Simulation summary

Within r²SCAN+rVV10, a two-dimensional structure of TiSnSe4 (titanium tin selenide) in P2_1/m, no. 11 (1L) is found to have a valence band maximum below the vacuum level of 5.81 eV.
ZrSnS4 in P2/m was studied in PET-MAD-S 1.6+D3(BJ) (machine-learned potential), where its minimum optical phonon frequency ω_min at the Γ point (imaginary modes negative) equals 61.39 cm⁻¹.
Within PBE, a neutral missing Zr atom (4-fold site) in Zr2N2O in P2_1/m, no. 11 (periodic cell with 40 atoms) is found to have a total magnetic moment per cell of 1.997 μB and a maximum spin magnetic moment on a single atom of 0.558 μB.
As measured, CdI2 (P63mc) has a smallest direct gap of 3.8 eV (at an unstated temperature, by optical reflectivity, on a single crystal). A two-dimensional structure of 6H-cadmium diiodide in P-3m1, no. 164 (1L) was studied in HSE06+D3(BJ), where its theoretical lowest direct band-gap energy E_dir equals 3.681 eV.
ordered Cd0.25Zn0.75Se0.5Te0.5 in Cmm2, no. 35 was studied in PBE (remark: doubtful), where its total (electronic + ionic) dielectric constant equals 12.2.
Within r²SCAN+rVV10, the (100) surface of LaOs2Si2 (lanthanum osmium silicide) in I4/mmm, no. 139 (8.4 Å thick film) is found to have a vacuum work function of 4.32 eV.
Within PBE, the zinc-blende aluminium arsenide (110) surface in F-43m, no. 216 (10.1 Å thick film) is found to have a surface formation energy of 0.71 J/m².
Within EAM (force field), the (11-20) surface of AgAl in P-6m2 (10.2 Å film) is found to have a surface formation energy of 1.12 J/m².
A neutral Sn-on-Ge antisite defect (site 1 of 4) in ordered Sn0.2Ge0.8Se0.2Te0.8 in Cm, no. 8 (30-site supercell, all Δμ = 0 relative to the elemental phases) was studied in r²SCAN+rVV10, where its energy of formation equals -0.41 eV.
Within optB88-vdW, a neutral S vacancy (site 1 of 3) in Nb2S3Se in P-6m2 (36-atom cell) (remark: doubtful) is found to have a density of electronic states g(E) within roughly 0.4 eV on either side of the Fermi level of 0.651 states/eV per atom.
Ba2LaNbO6 (barium lanthanum niobium oxide) in C2/m, no. 12 was studied in PBE, where its theoretical lowest direct band-gap energy E_dir equals 3.212 eV.
Experiment gives CdSe (hexagonal, P63mc) an electron affinity of 4.95 eV. The (110) surface of zinc-blende CdSe in F-43m (8.8 Å film) was studied in PBE, where its conduction band minimum below the vacuum level equals 4.39 eV.
Within r²SCAN, the (11-20) surface of Mn-Fe-Ni compound MnFeNi in P3m1, no. 156 (6.1 Å thick film) (remark: doubtful) is found to have a density of electronic states g(E) within roughly 0.2 eV on either side of the Fermi level of 1.451 states/eV per atom.
GeSiCSn in P3m1, no. 156 was studied in LDA, where its density of electronic states g(E) within roughly 0.4 eV on either side of the Fermi level equals 0.073 states/eV per atom.
Within PBE, delta′-dititanium nitride in I4_1/amd, no. 141 is found to have a density of electronic states g(E) within roughly 0.2 eV on either side of the Fermi level of 0.416 states/eV per atom.
the Au-Cd-Sn compound AuCdSn8 in C222, no. 21 was studied in PBEsol, where its ΔEf equals -0.05 eV atom⁻¹.
Lu on the Y site in Ce2YO3 (cerium yttrium oxide) in P-3m1, no. 164 (1 of 4 replaced) was studied in r²SCAN (remark: doubtful), where its density of electronic states g(E) within roughly 0.4 eV on either side of the Fermi level equals 1.119 states/eV per atom.
The (110) surface of Ta-Os-Al compound TaOs2Al in Fm-3m, no. 225 (4.4 Å thick film) was studied in PBE, where its density of electronic states g(E) within roughly 0.2 eV on either side of the Fermi level equals 0.893 states/eV per atom.
Within LDA, the GeSi2N4 (010) surface in P2_1/m, no. 11 (5.9 Å thick film) is found to have a conduction band minimum below the vacuum level of 4.76 eV.
ordered Ge0.5Si0.5O2 in P2/c, no. 13 was studied in PBEsol (remark: doubtful: it includes the strain energy of another functional's geometry), where its ΔEf equals -2.26 eV atom⁻¹.
A neutral Sb-on-Se antisite (6-fold site) in BiSbSeTe2 in Cm (30-atom cell, from the pure elements) was studied in SevenNet-0+D3(BJ) (machine-learned potential), where its energy of formation equals 0.86 eV.
Within SevenNet-l3i5 (machine-learned potential), Cr2AlAs in P21 is found to have a ΔEf of -0.08 eV atom⁻¹.
the In4NP3 (11-20) surface in R3m, no. 160 (4.1 Å thick film) was studied in PBEsol, where its valence band maximum below the vacuum level equals 5.36 eV.
Within PBEsol+D3(BJ), As on the Se site in ordered In0.25Ga0.75Se0.25S0.75 in P3m1, no. 156 (1 of 4 replaced) (remark: doubtful: it includes the strain energy of another functional's geometry) is found to have a substitutional energy of 1.71 eV.